{"formula": "Zn2Cu4Y", "sg": "No. 139", "case": "(001) biaxial strain, ε = +1.5%", "xc": "r²SCAN", "remark": "without LO-TO splitting", "ω_max(Γ) [cm⁻¹]": 271}
{"formula": "RbZnScBr6", "sg": "P312", "xc": "GGA-PBEsol", "remark": "without LO-TO splitting", "ω_max(Γ) [cm⁻¹]": 262}
{"formula": "AlInPt2Mg4", "sg": "No. 187", "xc": "HSE06", "remark": "without LO-TO splitting", "ω_max(Γ) [cm⁻¹]": 312}
{"formula": "Co2Al3", "sg": "No. 164", "xc": "HSE06", "remark": "without LO-TO splitting", "ω_max(Γ) [cm⁻¹]": 385}
{"formula": "YAgSe2", "sg": "P-3m1", "xc": "r2SCAN+D3(BJ)-ATM", "remark": "without LO-TO splitting", "ω_max(Γ) [cm⁻¹]": 208}
{"formula": "WC-type MoP", "xc": "HISS", "remark": "without LO-TO splitting", "ω_max(Γ) [cm⁻¹]": 437, "experimental value": "highest zone-centre phonon = 409 cm⁻¹ (single crystal, Raman at room temperature)"}
{"formula": "In2Ga2SSe3", "sg": "Pm", "xc": "rVV10", "remark": "without LO-TO splitting", "ω_max(Γ) [cm⁻¹]": 278}
{"formula": "TiW2Nb2C5", "sg": "No. 156", "xc": "GGA-PBEsol", "remark": "without LO-TO splitting", "ω_max(Γ) [cm⁻¹]": 723}
{"formula": "Sc4PS4", "sg": "I4/m", "xc": "GGA-PBEsol", "remark": "without LO-TO splitting", "ω_max(Γ) [cm⁻¹]": 358}
{"formula": "Zn4Cd2MgO7", "sg": "No. 8", "case": "(001) biaxial strain, ε = +0.5%", "xc": "GGA-PBEsol", "remark": "without LO-TO splitting", "ω_max(Γ) [cm⁻¹]": 529}
{"formula": "TiCu2Al", "sg": "Fm-3m", "case": "+2% biaxial strain in the (110) plane", "xc": "r²SCAN", "remark": "without LO-TO splitting", "ω_max(Γ) [cm⁻¹]": 304}
{"formula": "InSc3N4", "sg": "No. 139", "case": "pressurized to 3 GPa", "xc": "GGA-PBEsol", "remark": "without LO-TO splitting", "ω_max(Γ) [cm⁻¹]": 533}